Computed values

zinc blende Si0.5Ge0.5 (F-43m) was studied in GW (G₀W₀@PBEsol), where its calculated minimum direct energy gap equals 2.423 eV.

In the lab, unstrained Bi2Te3 (R-3m) shows a smallest direct gap of 0.18 eV. Bi2Te3 (R-3m) (-0.8% biaxial strain parallel to (0001)) was studied in HSE06@PBE, where its calculated minimum direct energy gap equals 0.573 eV.

Within HSE06, ScIn2YN4 (P3m1) (+1.5% biaxial strain parallel to (11-20)) is found to have a calculated minimum direct energy gap of 1.742 eV.

Al3As2Sb (P3m1) ((10-10) in-plane biaxial strain of +1.5%, no out-of-plane cell relaxation) was studied in HSE06, where its calculated minimum direct energy gap equals 1.287 eV.

smithsonite (ZnCO3) was studied in GW (G₀W₀@PBE), where its calculated minimum direct energy gap equals 7.194 eV.

When LaCrO3 (orthorhombic, Pnma) is measured, the optical gap is 3.4 eV (optical measurement). rhombohedral perovskite LaCrO3 was studied in PBE, where its calculated minimum direct energy gap equals 1.478 eV.

Al4PN3 (P-43m) was studied in B3LYP (remark: doubtful: the step to a band edge, which was taken from another method's bands, may not hold here), where its calculated minimum direct energy gap equals 1.264 eV.

As measured, CeRu4P12 (filled skutterudite, Im-3) at ambient pressure has a band gap of 0.08 eV (NMR). skutterudite CeRu4P12 (P = 6 GPa) was studied in PBEsol (remark: doubtful: the gap is so narrow that the bands may be crossed or inverted), where its calculated minimum direct energy gap equals 0.082 eV.

When GaS (P63/mmc) is measured, the smallest direct gap is 3.05 eV. Within HSE06@PBE, GaS (P-6m2) is found to have a calculated minimum direct energy gap of 2.398 eV.

GeSi3O8 (Pmmm) was studied in GW (G₀W₀@PBEsol), where its calculated minimum direct energy gap equals 6.664 eV.

Within PBE0@PBE, HfWO5 (Pmn21) (at 5 GPa) is found to have a calculated minimum direct energy gap of 3.166 eV.

ordered W0.25Mo0.75S2 (Pmm2) ((010) in-plane biaxial strain of +2%, no out-of-plane cell relaxation) was studied in HSE06@PBE, where its calculated minimum direct energy gap equals 1.974 eV.

ZrSnS4 (P2/m) was studied in HSE06 (remark: doubtful: the step to a band edge, which was taken from another method's bands, may not hold here), where its calculated minimum direct energy gap equals 1.305 eV.

RbGaF4 (I-4m2) was studied in HSE06@PBE, where its calculated minimum direct energy gap equals 8.007 eV.

Within HSE06@PBE, ordered Mg0.75Zn0.25O (P-43m) (-1% biaxial strain parallel to (001)) is found to have a calculated minimum direct energy gap of 4.319 eV.

In the lab, BaTiO3 (tetragonal, P4mm) shows a smallest direct gap of 3.05 eV (single crystal, 298 K, from k^2 extrapolation, optical absorption edge). Within PW91, BaTiO3 (Amm2) is found to have a calculated minimum direct energy gap of 2.532 eV.

ordered Sn0.5Si0.5C (P3m1) (under uniaxial strain of -3% in the [0001] direction) was studied in RPBE, where its calculated minimum direct energy gap equals 2.137 eV.

Within GW (G₀W₀@PBE), HfTiS2Se2 (C2) (on the lattice of HfSnS2Se2) is found to have a calculated minimum direct energy gap of 3.021 eV.

Within PBE0@PBE, Tl2CdSe2O6 (R-3m) is found to have a calculated minimum direct energy gap of 4.889 eV.

TaNbO5 (Pmn21) (-0.75% biaxial strain in the (010) plane) was studied in PBEsol, where its calculated minimum direct energy gap equals 2.820 eV.

In experiments on unstrained LiF (Fm-3m), the band gap is 13.6 eV (direct, at zone centre). wurtzite LiF ((11-20) in-plane biaxial strain of +2%, no out-of-plane cell relaxation) was studied in RPBE, where its calculated minimum direct energy gap equals 7.841 eV.

ordered Zr0.5Hf0.5O2 (P-4m2) was studied in HSE06, where its calculated minimum direct energy gap equals 5.983 eV.

Within HSE06@PBE, a 2D sheet of ZnPbCl6 is found to have a calculated minimum direct energy gap of 3.030 eV.

Within PW91, Rb2PtC2 (P-3m1) is found to have a calculated minimum direct energy gap of 1.110 eV.